formula & space group & system & theory & remark & result & expt. \\
\hline
boron monoselenide (BSe) & R-3m, no. 166 & biaxially strained by +0.8% in the (0001) plane & evGW0@r2SCAN & - & computed minimum vertical band gap 4.337 eV & - \\
ScAlN2 & P-4m2 & -1% biaxial strain in the (001) plane & r2SCAN meta-GGA & - & strain energy E$_s$ 1.662 meV/atom; average in-plane stress (tensile positive) -2.059 GPa & - \\
Hf2MoPd & P4/mmm & - & DFT (PBEsol) & - & softest optical mode frequency at q = 0 (negative if unstable) 82.06 1/cm & - \\
CrP2 & P63/mmc & - & r2SCAN meta-GGA & - & softest optical mode frequency at q = 0 (negative if unstable) 120.8 1/cm & - \\
K$_2$NaOI & P4/mmm, no. 123 & - & TASK & doubtful & hole effective mass m$_h$* harmonically averaged over directions 2.056 m₀ & - \\
Au$_2$ZnSiTe$_4$ & I-4, no. 82 & - & HSE06 hybrid DFT & - & computed band gap E$_g$ 0.64 eV & - \\
Ti$_2$CuAl$_3$ & Pm, no. 6 & - & r2SCAN meta-GGA & - & density 4.335 g/cc; average nearest-neighbor distance 2.602 Å; unit-cell edge length a 4.458 Å; b lattice parameter 3.067 Å; c 7.090 Å; cell angle beta (conventional cell) 108.3 deg & - \\
RhAl$_3$ & P4/nmm, no. 129 & - & WC & - & computed band gap E$_g$ 0.00 eV & - \\
Cd$_5$HgS$_4$Se$_2$ & P3m1, no. 156 & - & r2SCAN meta-GGA & - & hole effective mass m$_h$* harmonically averaged over directions 0.341 m₀ & - \\
orthorhombic copper germanide & - & biaxially strained by +0.75% in the (001) plane & DFT (PBEsol) & without LO-TO splitting & top zone-centre optical mode 237 1/cm & - \\
ZrSe$_2$Br$_2$ & C2/m, no. 12 & biaxially strained by -3.6% in the (001) plane & r2SCAN+D3(BJ) & - & cell volume per atom 26.1 A^3/atom & - \\
Ta$_2$PtPd & Cmmm, no. 65 & - & BEEF-vdW & - & polycrystalline transverse sound velocity 2.341 km s⁻¹; elastic Debye temperature θ$_D$ 306.0 K & - \\
MgGa$_2$SnO$_6$ & P-3m1, no. 164 & - & PET-OMat-S+D3(BJ) (machine-learned potential) & - & elastic stiffness constant C$_{11}$ 29.06 GPa; elastic stiffness constant C$_{12}$ 325.7 GPa; elastic stiffness constant C$_{13}$ 40.28 GPa; elastic stiffness constant C$_{33}$ 50.21 GPa; elastic stiffness constant C$_{44}$ -523.7 GPa & - \\
WAu & Cmme & - & PET-MAD-S 1.6 (machine-learned potential) & - & enthalpy of formation 0.24 eV per atom & - \\
La$_2$PdZnAs$_2$O$_2$ & P-4m2, no. 115 & - & HSE06 hybrid DFT & - & enthalpy of formation -1.97 eV per atom & - \\
Mg$_2$CdTi$_3$Ru$_3$Ir$_3$ & Imm2, no. 44 & - & MACE-MPA-0 (machine-learned potential) & - & enthalpy of formation -0.48 eV per atom & - \\
silver(I) tetrafluoroborate (AgBF$_4$) & Cmcm, no. 63 & - & r2SCAN+D3(BJ)-ATM & - & cell volume per atom 13.2 A^3/atom & AgBF4 (Pnma): volume = 12.09 Å³/atom (diffraction) \\
CaPt3P & P4mm & - & HSE06 hybrid DFT & - & electronic DOS in a window of about ±0.2 eV centered on the Fermi energy 0.386 states/eV per atom; polycrystalline shear modulus in the Voigt-Reuss-Hill approximation 61.40 GPa; isotropic Young's modulus in the Voigt–Reuss–Hill (VRH) scheme 162.4 GPa; elastic stiffness constant C$_{11}$ 205.7 GPa; elastic stiffness constant C$_{12}$ 101.7 GPa; elastic stiffness constant C$_{13}$ 127.8 GPa & - \\
Cs$_2$NaCdF$_6$ & Fm-3m, no. 225 & - & DFT-LDA & doubtful: it includes the strain energy of another functional's geometry & enthalpy of formation -2.50 eV per atom & - \\
BaPdSi$_2$ & R-3m, no. 166 & - & SOGGA11 & - & electronic DOS in a window of about ±0.2 eV centered on the Fermi energy 0.373 states/eV per atom; Fermi-surface average of v$_F$ 5.653 10⁵ m/s; Drude plasma energy ħω_p averaged over directions 4.052 eV; ab-plane unscreened plasma frequency 4.591 eV; c-axis Drude plasma frequency 2.665 eV; orientation-averaged ρλ product 19.96 10⁻¹⁶ Ω m² & - \\
Na$_2$SnCl$_5$F & Cm, no. 8 & - & SevenNet-0 (machine-learned potential) & - & enthalpy of formation -1.60 eV per atom & - \\
Cu$_2$TiAs$_2$ & P-3m1, no. 164 & - & r2SCAN meta-GGA & - & softest optical mode frequency at q = 0 (negative if unstable) 96.23 1/cm & - \\
BaAg2SiSe4 & I222 & - & DFT (PBEsol) & - & elastic Debye temperature θ$_D$ 185.8 K & - \\
KSePS & Cc, no. 9 & - & r2SCAN meta-GGA & - & cell volume per atom 29.2 A^3/atom & - \\